Computed values

formula  space group  case  lab value  method  remark  result
baddeleyite (ZrO2)  -  -  volume = 11.74 Å³/atom (diffraction)  r²SCAN  -  cell volume per atom 11.8 Å³ per atom
Pd3Bi2Se2  C2/m  under biaxial strain of +3% in the (010) plane, other dimensions fixed  -  GGA-PBE  -  average DOS within approximately ±0.4 eV of the Fermi level 0.341 states/eV per atom; total energy per atom referenced to zero strain 12.89 meV atom⁻¹; half-trace of the in-plane stress tensor (compression negative) 2.776 GPa
AuScSn2O6  Pmm2  P = 5 GPa  -  GGA-PBEsol  -  distance from Au to its farthest first-shell neighbor 2.111 Å; volume change -4.925 %
ScCu2GaO4  P-3m1  keeping the ScCu2InO4 lattice  -  LDA  -  lowest zone-centre optic mode frequency (negative when imaginary) 59.68 cm-1
HfZrSi4N6  P3m1  -  -  RPBE  doubtful: it includes the strain energy of another functional's geometry  heat of formation -0.60 eV/atom
TiSnS4  P2/m  at 4 GPa  -  PBE+D3(BJ)  -  lattice parameter a 5.290 Å; lattice parameter b 3.472 Å; c lattice constant 6.155 Å; crystallographic density D_x 4.332 g/cc; avg. NN distance r_NN 2.443 Å; mean distance d_avg of the 3 nearest atoms from the S site 2.483 Å
olivine Mg2SiO4  -  -  -  r²SCAN  -  m_e* 0.42 m_0
Fe2Co2N  P4/mmm  P = 10 GPa  -  LAK  -  total magnetic moment per atom 1.80 μ_B/atom
PdAg3Au2Sn2  Pm  -  -  LDA  -  average DOS within approximately ±0.2 eV of the Fermi level 0.303 states/eV per atom
Ti2Pt3Se10  P-3m1  biaxially strained by +2.4% in the (0001) plane  -  PBE+D3(BJ)  -  lattice strain Δd/d_0 of the (0001) planes -2.505 %
Ca2LaGeP  P4mm  -  -  SevenNet-0 (machine-learned potential)  doubtful: it relaxed to a cell whose proportions differ from the given one's by over 8%  lowest zone-centre optic mode frequency (negative when imaginary) 32.22 cm-1
CSi3  Fmm2  -  -  GGA-PBE  -  average DOS within approximately ±0.2 eV of the Fermi level 0.257 states/eV per atom; average v_F 6.062 10⁵ m/s
Li2WO3  C2/c  -  -  PET-OMat-S (machine-learned potential)  doubtful: it relaxed to a cell whose proportions differ from the given one's by over 8%; without LO-TO splitting  ω_max(Γ) 751 cm-1
HfNb3O8  I-42m  -  -  SevenNet-l3i5 (machine-learned potential)  -  elastic stiffness coefficient c11 296.6 GPa; elastic stiffness coefficient c12 150.7 GPa; elastic stiffness coefficient c13 80.04 GPa; elastic stiffness coefficient c33 208.4 GPa; elastic stiffness coefficient c44 -15.52 GPa
2H-Si0.5Ge0.5  -  uniaxial strain ε = -2.4% along [11-20]  -  PBE0  -  calculated minimum direct band gap 1.793 eV
K3RbNa4Te4  P-43m  -  -  GGA-PBEsol  -  heat of formation -0.90 eV/atom
GeScSb3S7  P3m1  uniaxial strain ∥ [0001]: -3%, transverse dimensions constant  -  rVV10  -  total energy per atom referenced to zero strain 4.060 meV atom⁻¹; σ_uniaxial (tensile > 0) -1.889 GPa
Sc2GeSiO7  Cm  -  -  GGA-PBE  doubtful  m_h* (harmonic average over directions) 3.058 m_0
alpha-Sr3P2O8  R-3m  -  -  GGA-PBEsol  -  m_e* 0.44 m_0
ZrTiSe2Te2  P2/m  biaxially strained by -1.6% in the (001) plane  -  LDA  -  cell volume per atom 24.2 Å³ per atom
LaTiAl2O6  P-3m1  -  -  GGA-PBE  -  crystallographic density D_x 4.715 g/cc; avg. NN distance r_NN 1.940 Å; lattice parameter a 3.449 Å; c lattice constant 11.51 Å; mean distance d_avg of the 6 nearest atoms from the Ti site 2.166 Å
GaN  Fm-3m  keeping the AlN lattice  unstrained GaN (F-43m): highest zone-centre phonon = 552 cm⁻¹  GGA-PBEsol  without LO-TO splitting  ω_max(Γ) 403 cm-1
GeSi2  C2/m  -  -  GFN1-xTB (tight binding)  -  calculated minimum direct band gap 0.807 eV
HfTiN2  P-3m1  -  -  revPBE  doubtful: it includes the strain energy of another functional's geometry  heat of formation -1.45 eV/atom